1. Ag<sub>3</sub>BiSe<sub>4</sub> (P-43m): HSE06 computed energy band gap 0.00 eV
2. Tl<sub>2</sub>PtBr<sub>5</sub>F (I4mm): r2SCAN density 6.436 g cm⁻³, mean nearest-neighbour distance 2.596 Å, unit cell dimension a 7.291 Å, unit cell dimension c 9.924 Å, F-site bond distance averaged over the first neighbor shell 1.990 Å
3. Cu<sub>2</sub>SnSiO<sub>6</sub> (Pmm2): HISS (remark: not the ground state) volume per atom 12.6 A^3/atom
4. Sc<sub>4</sub>PAs<sub>3</sub> (Cmmm), uniaxially strained by +3% along [010]: WC electronic density of states near the Fermi level (within about 0.2 eV) 0.133 states/eV per atom
5. MgZn<sub>5</sub>S<sub>4</sub>Se<sub>2</sub> (P3m1), under biaxial strain of +1% in the (0001) plane: r2SCAN strain perpendicular to the (0001) plane -0.606 %
6. CaPd<sub>2</sub>Sb (R-3m): PBEsol room-temperature resistivity 28.4 μΩ cm
7. Ba<sub>2</sub>HfTiRh<sub>2</sub>P<sub>4</sub> (C222): mBEEF volume per atom 21.4 A^3/atom
8. B20 ruthenium monosilicide, uniaxially strained by +1% along [110]: TPSSh computed energy band gap 0.67 eV [expt.: unstrained RuSi (P213): band gap 0.26 eV (electrical transport)]
9. In<sub>3</sub>AlPAs<sub>3</sub> (R3m), uniaxially strained by +1.5% along [1-100]: MACE-MPA-0 (machine-learned potential) lowest zone-center optical phonon frequency (negative if imaginary) 37.19 cm⁻¹
10. scandium orthoniobate (C2/m): SevenNet-l3i5 (machine-learned potential) incompressibility 149 GPa
11. PbGe<sub>8</sub>Si<sub>3</sub> (P3m1): vdW-DF2 (remark: without LO-TO splitting) highest optical phonon frequency at Γ 342 cm⁻¹
12. C (Fd-3m), +2.4% biaxial strain in the (110) plane: PBEsol volume per atom 5.9 A^3/atom [expt.: unstrained C (Fd-3m): volume 5.67 Å³/atom (303 K, diffraction)]